Simulation summary

Ir1 Pt1 Si1 (F4̄3m) | PBEsol | density of states within about 0.2 eV of the Fermi level 0.295 states/eV per atom | mean Fermi velocity 10.51 10⁵ m/s | shear modulus (Hill average) 97.83 GPa | Young's modulus (Hill average) 260.7 GPa | elastic constant C11 484.1 GPa | elastic constant C12 147.0 GPa
Co2 Ga1 Ge2(0001) surface (P3̄m1), 18.9 Å thin film | r2SCAN | work function 4.80 eV
Ag4Cu (P4/nmm), (100) surface, 5.7 Å film | HSE06 | density of states within about 0.2 eV of the Fermi level 0.255 states/eV per atom
antifluorite Li2S (Fm-3m) | LDA (VWN) | calculated smallest direct gap 4.095 eV
P1 Sr2 (Fd3̄m) | r2SCAN | density of states within about 0.4 eV of the Fermi level 0.431 states/eV per atom
Ni5 S8 (C2/m) | r2SCAN+rVV10 (remark: doubtful: it includes the strain energy of another functional's geometry) | formation energy -0.45 eV per atom
Nb4 Rh1 Ta3(110) surface (P4/mmm), 9.2 Å thin film | HSE06 (remark: doubtful: it includes the strain energy of another functional's geometry) | surface energy 2.47 J/m²
Ag4 Mg8 Pd2 Si1 Sn1 (C2/m) | PBEsol | mean distance from Sn to its 14 nearest neighbours 3.102 Å | mean distance from Si to its 14 nearest neighbours 3.052 Å
ZrNb3Al2C2 (P3m1), (11-20) surface, 7.8 Å film | optB88-vdW | density of states within about 0.2 eV of the Fermi level 0.608 states/eV per atom
GaS (C2/m) | rev-vdW-DF2 | volume 21.8 Å³ per atom [observed: GaS (P63/mmc): volume = 21.57 Å³/atom (diffraction)]
In2Al2BAs3P2 (Cm) | PBEsol | formation energy -0.17 eV per atom
lithium niobate-type magnesium titanate, substitutional Zn on the Mg site, sublattice concentration 1/8 | r2SCAN | substitution energy 2.97 eV
Ru5 Ta2 V1 (Pbam), substitutional Ti on the vanadium site, sublattice concentration 1/4 | PBEsol | substitution energy -0.61 eV
Ga2 S1 Se1 Te1(010) surface (Cm), 7.8 Å thin film | MS1 | ionization potential 5.86 eV
Hf2NbMn8Al (P3m1), Zr substituting for Hf (next to 3 Al, 12 Mn and 1 Nb), 1 in 6 | BEEF-vdW | density of states within about 0.4 eV of the Fermi level 1.230 states/eV per atom | spin polarisation near the Fermi level 5.23 % | net spin moment of the cell 4.281 μB | largest spin moment on one atom 0.933 μB
Rh1 Sc3(010) surface (Pnma), 8.4 Å thin film | r2SCAN+SOC (remark: doubtful: it includes the strain energy of another functional's geometry) | surface energy 1.35 J/m²
Ba1 Ca4 Se3 Te2 (Cm) | LDA (remark: doubtful: it includes the strain energy of another functional's geometry) | formation energy -1.87 eV per atom
As1 Ba2 Bi1 Cd1(110) surface (Cmc2₁), 9.1 Å thin film | HSE06 | mean distance to the nearest neighbour 2.894 Å | distance between the film's outermost nuclei 8.847 Å | shortest distance between two atoms 2.643 Å
As2 Mg1 Pd7 Sb2 (C2/m) | r2SCAN | density of states within about 0.4 eV of the Fermi level 0.423 states/eV per atom
Hf2SnS6 (P-31m), sheet, 2 layers | HSE06+D3 | mean distance to the nearest neighbour 2.545 Å | height between the outermost atoms 9.036 Å | mean spacing of the layers 6.143 Å
BaSr3Zn2 (P4mm), K substituting for Sr (13-fold site), 1 in 12 | PBEsol | substitution energy 0.76 eV
W3Mo2 (Fmmm), (010) surface, 4.5 Å film | PBEsol | density of states within about 0.2 eV of the Fermi level 0.990 states/eV per atom
Bi1 In1 Pt2 Ti2 (Fdd2), substitutional Ir on the Pt site, sublattice concentration 1/8 | HSE06 (remark: doubtful) | net spin moment of the cell 0.250 μB | largest spin moment on one atom 0.043 μB
rhombohedral barium bismuthate (R3̄), substitutional Cd on the Bi site (site 2 of 2), sublattice concentration 1/6 | r2SCAN | lattice constant a 6.119 Å | lattice constant c 14.91 Å | mean distance from the doped site to its 6 nearest neighbours 2.266 Å | change in volume per atom -2.788 %